Computed values

Q: What does rev-vdW-DF2 give for CSi (No. 187)?
A: The minimum optical phonon frequency ω$_{min}$ at the Γ point (imaginary modes negative) is 65.49 1/cm.

Q: What does LDA give for CdGa$_{4}$O$_{8}$Zn (No. 216)?
A: The average electron effective mass is 0.21 m_0.

Q: What does PBE give for B$_{2}$CNi$_{2}$Y (No. 139) (+2% biaxial strain in the (001) plane)?
A: The a is 3.615 angstrom, the lattice constant c is 10.18 angstrom, the ρ$_{calc}$ is 5.992 g cm⁻³, the average nearest-neighbor distance ⟨d$_{NN}$⟩ is 1.870 angstrom, the smallest first-neighbour distance of yttrium is 2.556 angstrom and the longest Y bond length in the first coordination shell is 2.556 angstrom.
As measured, unstrained B2CNi2Y (I4/mmm) has a = 3.528, c = 10.546 Å (polycrystal, X-ray diffraction).

Task: estimate the PBE0 result for cubic perovskite CaSnO3 (Pm-3m).
Answer: calculated energy gap 4.21 eV
When CaSnO3 (Pnma) is measured, the optical gap is 4.44 eV (at an unstated temperature).

Q: What does LDA give for Al$_{2}$HfO$_{6}$Sr (No. 155) (remark: doubtful: it includes the strain energy of another functional's geometry)?
A: The ΔH$_{f}$ is -3.45 eV/atom.

Task: estimate the r²SCAN result for SiGe (Pm) (-1% biaxial strain in the (001) plane).
Answer: calculated energy gap 0.55 eV
As measured, Si0.5Ge0.5 (alloy, amorphous) has an optical gap of 1.45 eV (film, hydrogenated a-Si,Ge:H, about 50 at.% Ge, glow discharge, Tauc plot).

Q: What does PBEsol give for Pt$_{2}$Sn$_{3}$ (No. 194)?
A: The cell volume per atom is 21.4 Å3/atom.
Experiment gives it a volume of 21.08 Å³/atom (diffraction).

Q: What does PBE give for GaInO$_{3}$ (No. 161) (+1.6% uniaxial strain along [11-20])?
A: The calculated smallest direct gap is 1.780 eV.
As measured, unstrained GaInO3 (β-Ga2O3 type, C2/m) has a band gap of 3.3 eV (approximate).

Task: estimate the PET-MAD-S 1.6+D3(BJ) (machine-learned potential) result for ScAlN2 (P3m1) (at 10 GPa).
Answer: cell volume per atom 11.0 Å3/atom

Q: What does LDA give for Ca4PSbO (I4mm)?
A: The average electron effective mass is 0.23 m_0.

Task: estimate the PBE result for NaO$_{3}$Ta (No. 148) (remark: doubtful: it includes the strain energy of another functional's geometry).
Answer: ΔH$_{f}$ -2.72 eV/atom
As measured, NaO3Ta (orthorhombic perovskite, Pnma) has a formation enthalpy of -1378 kJ/mol (powder, 298 K, oxide melt solution calorimetry with thermochemical cycle).

Q: What does optB88-vdW give for C$_{2}$WZr (No. 187) (+1.2% uniaxial strain along [1-100])?
A: The calculated energy gap is 0.00 eV.

Q: What does PBE give for a two-dimensional (2D) nanosheet of MoSe$_{2}$ (remark: doubtful)?
A: The average electron effective mass is 0.55 m_0.

Task: estimate the PBE result for zinc-blende CdSe (+3% uniaxial strain along [001], other dimensions held).
Answer: calculated energy gap 0.39 eV
Measurements on unstrained CdSe (zincblende, F-43m) find a band gap of 1.7 eV (300 K).

Q: What does PBE give for CdNiTe2 (Cm)?
A: The calculated energy gap is 0.00 eV.

Q: What does PBE give for HfMoN$_{4}$Ti$_{2}$ (No. 156)?
A: The cell volume per atom is 10.3 Å3/atom.